r²SCAN gives Al₆Ba₃KNaO₁₂ (space group #166) a cell volume per atom of 19.7 Å^3/atom. r²SCAN gives As₃GeN₄Sr₁₂ (space group #11) a D_calc of 4.39 g/cc, a ΔE vs. competing phases of 17 meV atom⁻¹, a crystal binding energy relative to isolated atoms of 3.64 eV/atom and a density of states at the Fermi level of 0.28 per eV per atom. r²SCAN gives the (111) surface plane of NiRuSc₂ (space group #225) a work function Φ of 3.51 eV. r²SCAN gives Ca₂Mg₄N₄O₅Sr₅ (space group #160) a formation energy per atom of -1.97 eV/atom. r²SCAN gives Nb₇O₈ (space group #65) a bulk modulus B_0 of 231 GPa. RPBE gives the (001) surface plane of As₂CsOTi₂ (space group #38) a *CO adsorption energy ΔE from RPBE of -0.16 eV. r²SCAN+U+rVV10 gives CrHfMnO₇ (space group #147) a D_calc of 5.40 g/cc. PBEsol predicts that the (001) surface plane of L10 PtZn has a work function Φ of 4.19 eV. r²SCAN+rVV10 gives AgCsLa₂Te₄ (space group #63) a formation energy per atom of -1.50 eV/atom. r²SCAN predicts that CoP₂Ru (space group #194) has a net magnetization of 0.00 μ_B/atom. r²SCAN predicts that Ni2Pt (space group P4/mmm) has a shear modulus G of 89 GPa and a modulus of elasticity in tension of 236 GPa. HSEsol predicts that CaGeO₇Sn₂ (space group #63) has a calculated energy gap of 3.44 eV. r²SCAN gives Fe₃Ga₂Mn (space group #15) a shear modulus G of 63 GPa and a modulus of elasticity in tension of 163 GPa. r²SCAN+rVV10 gives Cl₄HIn₅O₆ (space group #11) a formation energy per atom of -1.66 eV/atom. Measurements on AsMn (P63/mmc) find an ordered moment of 3.5 μB (NiAs type, powder, for Mn, 130 K, magnetic form factor extrapolated to zero scattering vector, neutron diffraction) and a saturation magnetisation of 0.842 T (hexagonal). r²SCAN predicts that alpha-AsMn has a max. atomic moment of 3.74 Bohr magnetons, a magnetization of 1.23 T, an abs(P(E_F)) of 8 % and an E(lowest non-FM order) − E(FM) of 75 meV per magnetic atom. r²SCAN+rVV10 predicts that Cd₃Cl₁₆Zn₇ (space group #6) has a formation energy per atom of -1.28 eV/atom. r²SCAN+rVV10 gives the (0001) surface plane of Ba₂RhZn (space group #194) a surface formation energy of 0.26 J/m2. r²SCAN gives Au₂N₂Ti₃ (space group #164) a shear modulus G of 61 GPa and a modulus of elasticity in tension of 165 GPa. rev-vdW-DF2 predicts that Se₃Ti (space group #54) has a formation energy per atom of -0.84 eV/atom. r²SCAN gives BaMg₂Pd (space group #63) a cell volume per atom of 27.4 Å^3/atom. r²SCAN+rVV10 gives the (011) surface plane of AcClS (space group #62) a surface formation energy of 0.50 J/m2. HSE06 gives KO₇Si₂Ta (space group #127) a calculated energy gap of 5.33 eV. r²SCAN gives Mg₃O₂Zr₁₂ (space group #165) a D_calc of 5.58 g/cc, a crystal binding energy relative to isolated atoms of 5.30 eV/atom and a density of states at the Fermi level of 0.80 per eV per atom. Experiment gives CaIn2O4 (orthorhombic, Pnma) a band gap of 3.88 eV (powder, diffuse reflectance). HSE06 gives CaIn₂O₄ (space group #91) a calculated smallest valence-to-conduction band separation at the same k-point of 3.20 eV and a bandgap calculated with spin–orbit coupling (SOC) of 3.14 eV.